Se (space group P3_121)
functional: HSE
calculated direct band gap: 1.151 eV
observed: smallest direct gap 1.95 eV (at an unstated temperature)

zinc-blende SiGe
functional: HSE06+SOC
calculated band gap: 1.10 eV
observed: Si0.5Ge0.5 (alloy, amorphous): optical gap 1.43 eV (film, hydrogenated a-Si,Ge:H, about 50 at.% Ge, magnetron sputtered, Tauc plot)